Calculated properties

DFT-HSE06 predicts that monoclinic Ba2BiTaO6 has a computed smallest direct gap of 3.591 eV. When Ba2BiTaO6 (R-3) is measured, the band gap is 3.2 eV (film, 40 nm, optical absorption).
rVV10 predicts that C6H14P4O4Te2 (space group P-1) has a computed smallest direct gap of 0.632 eV.
DFT-r2SCAN predicts that Zr2Ti2Ge3 (space group C2/m) has a ρ of 5.777 g/cm^3, an average nearest-neighbor distance of 2.568 angstrom, a lattice constant a of 12.13 angstrom, a cell parameter along the b axis of 3.838 angstrom, a unit-cell edge length c of 6.244 angstrom and a ∠(a, c) of the conventional cell of 101.2 deg.
HSE12 gives lanthanum zirconate (space group Fd-3m) a computed band gap E_g of 6.16 eV.
DFT-r2SCAN predicts that Ti3Sn (space group Pm-3m) (remark: doubtful) has an average v_F of 2.039 10⁵ m/s.
PET-OMat-S (machine-learned potential) gives U2Mn (space group P6/mmm) a single-crystal elastic constant C44 of 85.62 GPa, a Hill-averaged Poisson ratio of 0.343, a polycrystalline longitudinal sound velocity of 3.938 km s⁻¹, an aggregate shear-wave velocity V_S of 1.923 km s⁻¹ and a Debye temperature from elastic constants of 252.7 K.
DFT-HSE06 predicts that RbIrS2 (space group P63/mmc) has a frequency of the lowest Γ-point optical mode (negative values denote imaginary frequencies) of 38.70 cm⁻¹.
PET-OMat-S (machine-learned potential) predicts that TiMoN2 (space group P63/mmc) has a frequency of the lowest Γ-point optical mode (negative values denote imaginary frequencies) of 129.8 cm⁻¹.
HSE12s predicts that Ba2Pt2Pd2P3 (space group I-4m2) has a computed band gap E_g of 0.00 eV.
HSE06+D3(BJ) gives C4H6N4O3S2 (space group P-1) (-1.5% biaxial strain in the (100) plane, other dimensions held) a computed band gap E_g of 4.38 eV.
DFT-r2SCAN predicts that TiSe (space group Pnma) (-3.6% biaxial strain in the (001) plane) has a density of states within about 0.2 eV of the Fermi energy of 0.482 states/eV per atom, an energy difference ΔE with respect to the unstrained lattice of 30.55 meV per atom and an average of the two in-plane principal stresses (tension taken as positive) of -7.718 GPa.
DFT-PBEsol predicts that CrAl4 (space group I4/m) (FM spin arrangement) has a density of states within about 0.4 eV of the Fermi energy of 0.518 states/eV per atom, a spin polarization near E_F of -8.50 %, a Hill-averaged shear modulus G_H of 28.57 GPa, an E_Hill of 79.36 GPa, a single-crystal elastic constant C11 of 152.6 GPa and a single-crystal elastic constant C12 of 108.5 GPa.
PET-OMAD-S (machine-learned potential) gives Pb5S2Se2Te (space group C2/m) (uniaxial [010] strain of -1.5%) an energy difference ΔE with respect to the unstrained lattice of 2.583 meV per atom and a uniaxial tensile stress (negative in compression) of -2.001 GPa.
WC predicts that Ti6Al2O (space group P-3m1) (pressurized to 9 GPa) has a computed band gap E_g of 0.00 eV.
rev-vdW-DF2 predicts that HfTiSSe3 (space group Pm) (sheared by +3% between the [010] and [100] axes) has a density of states within about 0.2 eV of the Fermi energy of 0.182 states/eV per atom, an energy difference ΔE with respect to the unstrained lattice of 0.884 meV per atom and a shear stress τ of 0.411 GPa.
optB86b-vdW gives TiNb4C4 (space group I4/m) (uniaxial [110] strain of -2%) a density of states within about 0.2 eV of the Fermi energy of 0.461 states/eV per atom.
DFT-r2SCAN gives TiWRu3Co3 (space group P-4m2) (-1% biaxial strain in the (100) plane) a density of states within about 0.2 eV of the Fermi energy of 0.954 states/eV per atom, an energy difference ΔE with respect to the unstrained lattice of 2.725 meV per atom and an average of the two in-plane principal stresses (tension taken as positive) of -3.501 GPa.
BEEF-vdW gives Er2NO (space group R-3m) (remark: not the ground state) a net magnetic moment μ of 1.27 Bohr magnetons per atom.
MACE-MPA-0 (machine-learned potential) gives RuIr8 (space group I4/mmm) a bulk modulus of 434 GPa.
PET-OMAD-S (machine-learned potential) predicts that TiCu5 (space group F-43m) has a polycrystalline longitudinal sound velocity of 5.526 km s⁻¹, an aggregate shear-wave velocity V_S of 3.013 km s⁻¹ and a Debye temperature from elastic constants of 433.3 K.
DFT-HSE06 predicts that K3Na2AuO2Te (space group P-4m2) has a ρ of 3.552 g/cm^3, an average nearest-neighbor distance of 2.482 angstrom, a lattice constant a of 5.135 angstrom, a unit-cell edge length c of 9.217 angstrom and a Na-site bond length averaged over the 2 nearest neighbours of 2.594 angstrom.
DFT-HSE06 gives molybdenum diselenide (space group R-3m) a computed band gap E_g of 0.00 eV. Experiment gives MoSe2 (P63/mmc) a band gap of 1.1 eV (n-type).
DFT-PBEsol gives Be2Zn3Se2Te3 (space group R3m) a heat of formation of -0.44 eV per atom.
DFT-r2SCAN predicts that TiSi4C5 (space group R3m) has a lattice constant a of 3.125 angstrom, a unit-cell edge length c of 38.58 angstrom, a ρ of 3.362 g/cm^3 and an average nearest-neighbor distance of 1.899 angstrom.